Computed values

- SrCaCdAsSb (space group Cmc2$_1$), -1% uniaxial strain along [100]: DFT (PBEsol) frequency of the lowest Γ-point optical mode (negative values denote imaginary frequencies) 49.39 cm-1
- NbTaCr (space group Imma): DFT (r2SCAN) formation energy from the elements 0.1 eV/atom
- Ca$_3$MgPAsI$_2$ (space group Pm): DFT (PBEsol) formation energy from the elements -1.4 eV/atom
- RbKNaP (space group P63mc): hybrid DFT (HSE06) calculated direct band gap 0.873 eV
- CsCdSb (space group P63/mmc): WC (remark: doubtful: it includes the strain energy of another functional's geometry) formation energy from the elements -0.4 eV/atom
- HfMoTi2N4 (space group Pmm2): DFT (PBEsol) intrinsic resistivity at 300 K 35 uOhm cm
- zinc-blende mercury selenide (space group F$\bar{4}$3m): BEEF-vdW volume 32 Å^3/atom [experiment: volume 27.98 Å³/atom (diffraction)]
- WAu5 (space group Cmmm), on the lattice of WIr5: DFT (PBEsol) frequency of the lowest Γ-point optical mode (negative values denote imaginary frequencies) 113.7 cm-1
- Ba$_2$CaMgZn$_2$Se$_6$ (space group C2/m): rev-vdW-DF2 hole effective mass m$_h$* harmonically averaged over directions 0.462 m_0
- titanium dioxide-B, +2.25% shear strain between [001] and [010]: hybrid DFT (HSE06) calculated direct band gap 4.581 eV [experiment: unstrained TiO2 (anatase, I41/amd): smallest direct gap 3.5 eV]
- Ge5C (space group P21), +4.5% uniaxial strain along [010], other dimensions held: DFT (PBEsol) (remark: without LO-TO splitting) highest optical phonon frequency at Γ 513 cm-1
- CaMg2AsBi (space group P3m1): DFT (r2SCAN) (remark: without LO-TO splitting) highest optical phonon frequency at Γ 267 cm-1
- RbKSe$_5$ (space group Cm): DFT (PBEsol) formation energy from the elements -0.6 eV/atom
- Mg$_2$In$_2$I$_3$BrCl$_2$ (space group Fmmm): DFT (PBEsol) formation energy from the elements -1.1 eV/atom
- K$_2$CoO$_2$F (space group P$\bar{3}$m1): DFT (r2SCAN) calculated bandgap energy 1.7 eV
- NaTlAg2Te2 (space group P-3m1), on the lattice of NaTlAu2Te2: B1WC calculated bandgap energy 1.1 eV
- CdI2-type nickel dioxide: HSE06+D3(BJ) calculated bandgap energy 2.3 eV
- CsRb2Mg3H9 (space group R3m): DFT (PBEsol) hole effective mass m$_h$* harmonically averaged over directions 0.946 m_0, shear modulus (VRH average) 19.70 GPa, Hill-averaged Young's modulus 47.04 GPa, max. Γ phonon freq. (computed cell) 1314 cm-1, ΔH$_{mix}$ relative to CsMgH$_3$ (R$\bar{3}$m) and RbMgH$_3$ (R$\bar{3}$m) 1.257 meV per atom, ν$_{VRH}$ 0.194
- Bi$_{12}$SnO$_{20}$ (space group I23), -3.6% uniaxial strain along [111], other dimensions held: DFT (PBEsol) (remark: without LO-TO splitting) highest optical phonon frequency at Γ 631 cm-1
- InGa3N4 (space group Pm): DFT (PBEsol) max. Γ phonon freq. (computed cell) 686.0 cm-1
- CaIn2PbI3Br3 (space group P1): DFT (r2SCAN) formation energy from the elements -1.2 eV/atom
- CaRu$_2$Sb$_2$ (space group I4/mmm): PET-OMat-S (machine-learned potential) (remark: without LO-TO splitting) highest optical phonon frequency at Γ 243 cm-1
- Rb$_2$NaTiOF$_5$ (space group I4mm): DFT (PBEsol) calculated bandgap energy 4.2 eV
- MgScCuTe$_3$ (space group P2$_1$/m): DFT (PBEsol) (remark: doubtful: the gap is so narrow that the bands may be inverted) conduction-band effective mass 0.39 m_0